{"formula": "Li6SrON2", "sg": "R3m", "xc": "an optimally tuned hybrid (PBE-based)", "tuned percentage of short-range HF exchange [%]": 22.8, "spread of the WF selected for tuning [Å²]": 1.70}
{"formula": "CsMo2Se2", "sg": "P-6m2", "xc": "r2SCAN", "theoretical density [g/cm³]": 5.13, "E_hull (compound itself excluded from the hull) [meV atom⁻¹]": 53, "crystal binding energy relative to isolated atoms [eV per atom]": 4.23}
{"formula": "cubic perovskite potassium magnesium hydride", "xc": "DD-r2SCANH", "minimum direct energy gap less the fundamental gap with the dielectric-dependent hybrid DD-r²SCANH [eV]": 2.36}
{"formula": "orthorhombic Co2C (dicobalt carbide)", "sg": "Pnnm", "xc": "r2SCAN", "enthalpy of formation [eV per atom]": 0.25, "measured": "formation enthalpy 16.7 kJ/mol (298 K)"}
{"formula": "tetragonal RbBF4 (rubidium tetrafluoroborate)", "sg": "P4/nbm", "xc": "r2SCAN", "mean atomic volume [Å³/atom]": 15.4, "measured": "RbBF4 (Pnma): volume 15.61 Å³/atom (diffraction)"}
{"formula": "orthorhombic VO(OH)2 (vanadyl hydroxide)", "sg": "Imm2", "xc": "r2SCAN+rVV10", "mean atomic volume [Å³/atom]": 8.3}
{"formula": "Ti2InC", "sg": "P63/mmc", "xc": "r2SCAN", "bulk elastic modulus [GPa]": 138, "measured": "bulk modulus 148 GPa (211 MAX phase, hexagonal, powder, 300 K, high-pressure synchrotron XRD in DAC)"}
{"formula": "monoclinic Ag2PbO2 (silver plumbite)", "sg": "C2/c", "xc": "PBE", "magnetic moment [μ_B/atom]": 0.00}
{"formula": "tetragonal BaFe4Ge4", "sg": "P4/mmm", "xc": "r2SCAN", "mean atomic volume [Å³/atom]": 21.2}
{"formula": "monoclinic Ni4MnO5", "sg": "C2/m", "xc": "r2SCAN+U", "magnetic moment [μ_B/atom]": 0.00}
{"formula": "trigonal Na2ThN2", "sg": "P-3m1", "xc": "r2SCAN", "magnetic moment [μ_B/atom]": 0.00}
{"formula": "cubic BiMn6O8", "sg": "Fm-3m", "xc": "r2SCAN", "magnetic moment [μ_B/atom]": 0.04}
{"formula": "NaLuCl4", "sg": "P2/c", "xc": "PBE", "mean atomic volume [Å³/atom]": 28.0}
{"formula": "monoclinic LuCl3 (lutetium chloride)", "sg": "C2/m", "xc": "HSE06", "theoretical lowest direct bandgap [eV]": 6.52}
{"formula": "orthorhombic NaCr2O4", "sg": "Pnma", "xc": "r2SCAN+U+rVV10", "theoretical density [g/cm³]": 4.69, "E_hull (compound itself excluded from the hull) [meV atom⁻¹]": 0, "total density of states (TDOS) at EF [per eV per atom]": 0.20}
{"formula": "AsP3", "sg": "R3m", "xc": "HSEsol", "theoretical lowest direct bandgap [eV]": 3.27, "theoretical density [g/cm³]": 2.59, "E_hull (compound itself excluded from the hull) [meV atom⁻¹]": 229}
{"formula": "tetragonal MgOsSn4", "sg": "I4/mcm", "xc": "r2SCAN", "modulus of rigidity (G) [GPa]": 63.2, "elastic modulus [GPa]": 154}
{"formula": "tetragonal Ag(BF4)F", "sg": "P4/n", "xc": "r2SCAN", "mean atomic volume [Å³/atom]": 12.6, "measured": "volume 12.86 Å³/atom (diffraction)"}
{"formula": "triclinic NaMnB2O5", "sg": "P-1", "xc": "r2SCAN+U", "theoretical density [g/cm³]": 3.17, "E_hull (compound itself excluded from the hull) [meV atom⁻¹]": 62}
{"formula": "tetragonal Ni5TiO2F10", "sg": "P-421m", "xc": "a test of r2SCAN+U's magnetic order (no splitting calculated)", "mean altermagnetic spin-splitting energy calculated with the HSE06 hybrid functional [eV]": 0.000}
{"formula": "rhombohedral NaLi2Zn3P3", "sg": "R3m", "xc": "r2SCAN+rVV10", "enthalpy of formation [eV per atom]": -0.55}
{"formula": "RbNiCrCl6", "sg": "R3", "xc": "r2SCAN+rVV10", "enthalpy of formation [eV per atom]": -1.46}
{"formula": "double perovskite Ba2YSbO6", "xc": "r2SCAN", "magnetic moment [μ_B/atom]": 0.00}
{"formula": "triclinic Mn2VO4", "sg": "P-1", "xc": "r2SCAN", "E_hull (compound itself excluded from the hull) [meV atom⁻¹]": 1}
{"formula": "trigonal NaBaLuCl6", "sg": "P-31c", "xc": "PBE", "magnetic moment [μ_B/atom]": 0.00}
{"formula": "monoclinic TcO3F (pertechnetyl fluoride)", "sg": "P21/c", "xc": "r2SCAN+rVV10", "theoretical density [g/cm³]": 4.21, "E_hull (compound itself excluded from the hull) [meV atom⁻¹]": -10, "crystal binding energy relative to isolated atoms [eV per atom]": 4.83}
{"formula": "trigonal LiLuTe2", "sg": "P-3m1", "xc": "HSE06", "magnetic moment [μ_B/atom]": 0.00}
{"formula": "monoclinic BC8N", "sg": "Pc", "xc": "r2SCAN+rVV10", "theoretical density [g/cm³]": 2.29, "E_hull (compound itself excluded from the hull) [meV atom⁻¹]": 29, "crystal binding energy relative to isolated atoms [eV per atom]": 7.53}
{"formula": "ZrTeI", "sg": "R-3m", "xc": "r2SCAN+rVV10", "maximum atomic magnetic moment μ_max [μB]": 0.12, "saturation magnetization [T]": 0.03, "absolute spin polarisation at the Fermi level [%]": 11, "min(E_non-FM) − EFM [meV per magnetic atom]": 1.8}
{"formula": "rhombohedral Ac2Co17", "sg": "R-3m", "xc": "PBE", "maximum atomic magnetic moment μ_max [μB]": 1.73, "saturation magnetization [T]": 1.16, "absolute spin polarisation at the Fermi level [%]": 75, "min(E_non-FM) − EFM [meV per magnetic atom]": 224}
{"formula": "antifluorite Rh2As", "xc": "r2SCAN, harmonic", "lowest optical phonon frequency ω_opt(Γ) in r2SCAN (< 0 if imaginary) [cm⁻¹]": 220, "highest Γ-point phonon frequency without LO-TO splitting (r2SCAN) [cm⁻¹]": 243, "softest cell-doubling zone-boundary phonon in r2SCAN (imaginary frequencies given as negative) [cm⁻¹]": 115, "wavenumber of the largest imaginary mode at the r²SCAN level (written as negative, 0 if absent) [cm⁻¹]": 0, "ω_max (r2SCAN) [cm⁻¹]": 268, "mean vibrational frequency from the r²SCAN functional [cm⁻¹]": 183}
{"formula": "cubic KSmAu4", "sg": "F-43m", "xc": "r2SCAN", "enthalpy of formation [eV per atom]": -0.39}